First-principles data

| Crystal | Space group | System | experiment | Theory | Remark | Result |
|---|---|---|---|---|---|---|
| SrCuTeF | P4/nmm | +2.4% uniaxial strain along [100] | - | DFT (PBEsol) | doubtful | mean electronic relative permittivity 6.959; long-wavelength refractive index (mean over directions) 2.638 |
| ordered Cd₀.₂Zn₀.₈S₀.₂Se₀.₈ | #119 | - | - | r²SCAN+D3(BJ) | - | mean electronic relative permittivity 6.278; long-wavelength refractive index (mean over directions) 2.506 |
| Al3As2Sb | P3m1 | - | - | DFT (PBEsol) | doubtful | mean electronic relative permittivity 10.69; long-wavelength refractive index (mean over directions) 3.270 |
| ordered Mg₀.₂₅Zn₀.₂₅Cd₀.₅Te | #38 | - | - | DFT (PBEsol) | doubtful | mean electronic relative permittivity 8.062; long-wavelength refractive index (mean over directions) 2.839 |
| CaGe2O5 | P-1 | - | - | r²SCAN+D3(BJ) | - | mean electronic relative permittivity 3.545; long-wavelength refractive index (mean over directions) 1.883 |
| Ba₃HfZr₂O₉ | #164 | - | - | DFT (r2SCAN) | - | mean electronic relative permittivity 4.435; long-wavelength refractive index (mean over directions) 2.106; birefringence (extraordinary less ordinary index) 0.000 |
| NaHf₂N₃ | #164 | - | - | DFT (r2SCAN) | - | mean electronic relative permittivity 6.777; long-wavelength refractive index (mean over directions) 2.603; birefringence (extraordinary less ordinary index) -0.687 |
| β-Ga₂Se₃ | #9 | +1.6% biaxial strain parallel to (001), zero out-of-plane strain | unstrained Ga2Se3 (F-43m): refractive index = 2.7 (Wemple-DiDomenico fit to the index from reflectance below the gap); unstrained Ga2Se3 (phase not stated): electronic permittivity = 8.9 | DFT (PBEsol) | doubtful | mean electronic relative permittivity 8.258; long-wavelength refractive index (mean over directions) 2.874 |